First-principles data

formula	symmetry	system	method	remark	result	measured
B1 PbTe	-	-	PBE	-	computed max. energy gap near EF 0.673 eV; computed electronic gap between occupied and empty levels 0.673 eV	band gap 0.32 eV (rock salt, 300 K, earlier experiment)
ordered HfS0.75Se1.25	-	atomically thin sheet	HSE06	-	electron affinity 4.8 eV	-
BaPd2PSb	P4mm	-	MS2	doubtful	electronic density of states near the Fermi level (within about 0.4 eV) 0.369 states/eV per atom	-
ordered MoS1.5Se0.5	P3m1	neutral Mo vacancy defect (next to 6 S), 24-atom simulation cell, with respect to the elemental phases	PET-OMat-S+D3(BJ) (machine-learned potential)	-	ΔEf 6.6 eV	-
In	R-3m	(10-10) surface, 9.3 Å film	PBE	-	vacuum work function 3.9 eV	In (phase not stated): work function 4.12 eV (polycrystal or average over low-index faces)
ReSTe (0 0 1)	F-43m	15.2 Å slab	RPBE	-	vacuum work function 4.6 eV	-
tantalum carbide TaC	P3m1	neutral interstitial Ta, 30-site supercell, μ_C at the C-rich limit	WC	doubtful: it includes the strain energy of another functional's geometry	ΔEf 0.8 eV	-
Hf2CO	R-3m	-	PBEsol	-	compression modulus 225 GPa	-
iridium zinc silicide Ir2ZnSi2	P-3m1	(0001) facet, 5.5 Å slab	rev-vdW-DF2	-	electronic density of states near the Fermi level (within about 0.2 eV) 0.299 states/eV per atom	-
HfVGe	I4/mmm	-	PET-MAD-S 1.6 (machine-learned potential)	-	formation energy -0.7 eV/atom	-
ordered W0.5Mo0.5SeS	P-6m2	Ta-on-W substitution, 1 in every 4 substituted	LDA	doubtful: it includes the strain energy of another functional's geometry	energy of substitution -0.9 eV	-
intermetallic TiGa3 (1 1 1)	Pm-3m	4.5 Å slab	r2SCAN	-	average nearest-neighbor distance 2.682 Å; film thickness (nucleus to nucleus) 2.659 Å; minimum interatomic distance 2.664 Å	-
NiSi	-	(001) film, about 11 Å thick	PBEsol	-	lattice parameter a 3.371 Å; cell length b 5.084 Å; average nearest-neighbor distance 2.259 Å; vertical distance between the top and bottom atoms 9.537 Å	-
A-Gd2O3	-	-	r2SCAN	-	computed max. energy gap near EF 4.129 eV; computed electronic gap between occupied and empty levels 4.129 eV	Gd2O3 (Ia-3): band gap 5.5 eV
ordered In0.5Ga0.5S0.5Se0.5	P63mc	-	r2SCAN	-	computed smallest direct gap 1.330 eV	-
Br2NbS2	P-1	-	HSE06@PBE	-	computed electronic band gap 2.4 eV	-